| Crystal | Space group | System | experimental value | Method | Result |
|---|---|---|---|---|---|
| CaCuO2 | P4/mmm | -1.5% uniaxial strain along [110] | unstrained CaCuO2 (P4/mmm): a = 3.853, c = 3.177 Å (powder) | r2SCAN | length of lattice vector a 3.814 Å; unit-cell edge length c 3.170 Å; density 4.885 g/cm^3; mean NN distance 2.050 Å; shortest bond length from O to its first coordination sphere 1.907 Å; d$_{max}$ from O to its first coordination shell 1.907 Å |
| pyrochlore Lu2Ti2O7 | Fd-3m | +1% biaxial strain in the (001) plane | - | PET-OMat-S (machine-learned potential) | volume 11.6 Å^3/atom |
| Mg3 Se5 Te1 Zn3 | P3m1 | - | - | vdW-DF3-opt1 | E$_{f}$ -0.91 eV/atom |
| Cl5 Fr2 Mo1 O1 | I4mm | - | - | HLE17 | magnetization M 0.11 μ_B/atom |
| HfTiWPd | P4mm | on the lattice of HfTiNbPd | - | HSE06 | near-Fermi-level density of states (DOS, window half-width ≈ 0.2 eV) 0.551 states/eV per atom; mean Fermi velocity ⟨v$_{F}$⟩ 4.900 10⁵ m/s |
| Al1 C4 Si1 Ti6 | P-6m2 | - | - | vdW-DF2 | E$_{f}$ -0.81 eV/atom |
| Al1 B1 Cr2 | P6$_{3}$/mmc | +1.6% uniaxial strain along [11-20] | - | r2SCAN+rVV10 | volume 11.3 Å^3/atom |
| niobium diphosphide | C2/m | +1.2% uniaxial strain along [010] | - | optB88-vdW | calculated bandgap 0.00 eV |
| Hf2 Sb1 Ti1 | P4/mmm | - | - | WC | near-Fermi-level density of states (DOS, window half-width ≈ 0.2 eV) 1.342 states/eV per atom; mean Fermi velocity ⟨v$_{F}$⟩ 2.190 10⁵ m/s; spin polarization P close to the Fermi level -8.06 %; maximum site-projected spin moment 0.177 Bohr magnetons |
| Al3 Zn1 | Cmmm | - | - | r2SCAN | electron-phonon coupling constant λ 0.441; mean free path l$_{e}$ of conduction electrons at room temperature 17.61 nm |
| ordered InP$_{0.8}$As$_{0.2}$ | I-4m2 | - | - | PET-OMAD-S (machine-learned potential) | bulk modulus B 63 GPa |
| C3 Ge5 | Cm | - | - | GFN1-xTB (tight binding) | lowest optical-branch frequency at the BZ center (negative for an imaginary mode) 66.05 cm^-1 |
| Ba2CaPbS4 | P2/m | - | - | r2SCAN+rVV10 | E$_{f}$ -2.04 eV/atom |
| As1 F5 Rb2 | I4mm | - | - | LDA | E$_{f}$ -2.68 eV/atom |
| ordered Mg$_{0.25}$Zn$_{0.75}$Se | P-43m | - | - | PBEsol | elastic modulus C$_{44}$ 32.87 GPa; Poisson's ratio from the Hill-averaged bulk and shear moduli 0.326; isotropic aggregate V$_{P}$ 4.397 km/s; transverse acoustic velocity v$_{T}$ in polycrystalline form 2.235 km/s; Debye temperature from elastic constants 261.0 K |
| In1 Sc1 Se2 | P6$_{3}$/mmc | -2% biaxial strain in the (0001) plane | - | optB88-vdW | calculated minimum direct energy gap 1.053 eV |